With r²SCAN, we obtain for KMnTe2 in I-4m2 a volume per atom of 34 Å³/atom.
With r²SCAN, we obtain for Ho<sub>2</sub>Ga<sub>3</sub>Si in No. 25 a volume per atom of 20 Å³/atom.
With r²SCAN, we obtain for RbSn<sub>3</sub>As<sub>3</sub> in No. 62 a volume per atom of 31 Å³/atom.
With r²SCAN, we obtain for HoFeCoGe<sub>2</sub> in No. 119 a volume per atom of 16 Å³/atom.
Calculations on Sr4Se3 in R-3m with GGA-PBEsol yield a volume per atom of 33 Å³/atom.
With r2SCAN+rVV10, we obtain for Cu<sub>2</sub>MgGeTe<sub>3</sub>S in No. 8 a volume per atom of 26 Å³/atom.
With r2SCAN+rVV10, we obtain for Dy<sub>2</sub>(CN<sub>2</sub>)NCl in No. 65 a volume per atom of 15 Å³/atom.
With r2SCAN+rVV10, we obtain for CaSnP in P4/nmm a volume per atom of 25 Å³/atom.
With r²SCAN, we obtain for Ca<sub>8</sub>Fe<sub>3</sub>N<sub>8</sub> in No. 12 a volume per atom of 16 Å³/atom.
Calculations on AgAlS2 in P3m1 with r²SCAN yield a volume per atom of 18 Å³/atom. When it is measured, the volume is 18.14 Å³/atom (diffraction).
Calculations on double perovskite La<sub>2</sub>MgZrO<sub>6</sub> with r2SCAN+rVV10 yield a volume per atom of 13 Å³/atom.
Calculations on Bi<sub>2</sub>CoFeO<sub>6</sub> in No. 146 with r²SCAN yield a volume per atom of 12 Å³/atom.
With r²SCAN, we obtain for beta-Cu<sub>2</sub>V<sub>2</sub>O<sub>7</sub> in No. 15 a volume per atom of 13 Å³/atom. As measured, Cu2V2O7 (C2/c) has a volume of 13.30 Å³/atom (diffraction).
Calculations on BeAu<sub>2</sub>GeSe<sub>4</sub> in No. 82 with r²SCAN yield a volume per atom of 23 Å³/atom.
Calculations on CsSO2F in Pnma with HSE yield a volume per atom of 23 Å³/atom.
With r²SCAN, we obtain for AgBe2GaS4 in I-42m, tetragonal a volume per atom of 18 Å³/atom.
Calculations on Cu9S5 in R-3m with r2SCAN+rVV10 yield a volume per atom of 14 Å³/atom. In experiments on it, the volume is 15.33 Å³/atom (diffraction).
Calculations on TbFe4Si2 in Pnnm (no spin) with r²SCAN yield a volume per atom of 13 Å³/atom.
Calculations on MgP4 in P21/c with HSEsol yield a volume per atom of 19 Å³/atom. In the lab, it shows a volume of 19.46 Å³/atom (diffraction).
Calculations on TaNb<sub>4</sub>Sb<sub>2</sub> in No. 139 with r2SCAN+rVV10 yield a volume per atom of 20 Å³/atom.
Calculations on Ge<sub>2</sub>Te<sub>3</sub> in No. 148 with rev-vdW-DF2 yield a volume per atom of 33 Å³/atom.
With r²SCAN, we obtain for Ta<sub>2</sub>O<sub>2</sub>(Se<sub>2</sub>O<sub>5</sub>)(SeO<sub>3</sub>)<sub>2</sub> in No. 7 a volume per atom of 14 Å³/atom.
Calculations on CsPb<sub>3</sub>Bi in No. 107 with r2SCAN+rVV10 yield a volume per atom of 39 Å³/atom.
Calculations on ordered Hg<sub>0.5</sub>Cd<sub>0.5</sub>Te<sub>0.5</sub>Se<sub>0.5</sub> in No. 160 with HSE06+D3 yield a volume per atom of 31 Å³/atom.